Computed values

compound	space group	system	functional	calculated band gap Eg [eV]	measured
tetragonal GaCo2Sc3	No. 123	-	PBEsol+SOC	0.00	-
monoclinic CuLiSi4P6	No. 8	-	HSE06	0.53	-
3R-Lu2CCl2	-	at 1.5 GPa	HSE06+D3(BJ)	1.66	-
orthorhombic ScLuS2Br2	No. 25	-	r²SCANh	3.17	-
AlB2-type niobium diboride	No. 191	+2.4% shear strain between [11-20] and [0001]	HSE06	0.00	unstrained NbB2 (AlB2 type, P6/mmm): band gap 0 eV (a metal, no gap)
rhombohedral Al3GaBAs5	No. 160	+1.5% biaxial strain in the (0001) plane, other dimensions held	LDA	0.17	-
PtO2	P63mc	+2% biaxial strain in the (0001) plane	GW (G0W0@r²SCAN)	2.45	PtO2 (P-3m1): band gap 1.3 eV (film, optical)
tetragonal AgRhMg4	No. 123	at 3 GPa	LDA	0.00	-
tetragonal GaZn2Cd	No. 123	-	r²SCAN	0.00	-
orthorhombic AlInO3	No. 36	-	r²SCAN	3.10	-
hexagonal IrMgP	No. 187	-	HSE06	0.00	-
trigonal Sc2N	No. 164	on the lattice of Sc2O	HSE06	0.00	-
orthorhombic Sc4As3S	No. 65	-	HISS	0.00	-
scheelite strontium tungstate	No. 88	+1.6% uniaxial strain along [110]	SCAN0	7.07	-
orthorhombic Mg4SeTe3	No. 65	-	HSE06	0.93	-
Ba2AlTe4	P21/m	-	HISS	0.00	-
monoclinic W4Nb2Ta2BC3	No. 8	-	r²SCAN+D3(BJ)-ATM	0.00	-
HP-Bi2O3	P31c	+1.6% biaxial strain in the (0001) plane	GW (G0W0@r²SCAN)	2.48	unstrained Bi2O3 (α, monoclinic, P21/c): band gap 2.8 eV
rhombohedral Al5PSb4	No. 160	at 3 GPa	HSE06	1.01	-
monoclinic Au2Rb3CsHCl	No. 6	-	HISS	3.07	-
rhombohedral TiHf2Se6	No. 148	+3% biaxial strain in the (0001) plane, other dimensions held	HSE06+D3(BJ)	0.62	-
bct silicon	No. 139	+1.5% uniaxial strain along [001]	r²SCAN	0.33	unstrained Si (Fd-3m): band gap 1.12 eV (298 K)
trigonal lanthanum yttrium oxide (LaYO3)	No. 164	-	HSE06	5.48	-
monoclinic Ga4SiO8	No. 12	-	HISS	5.78	-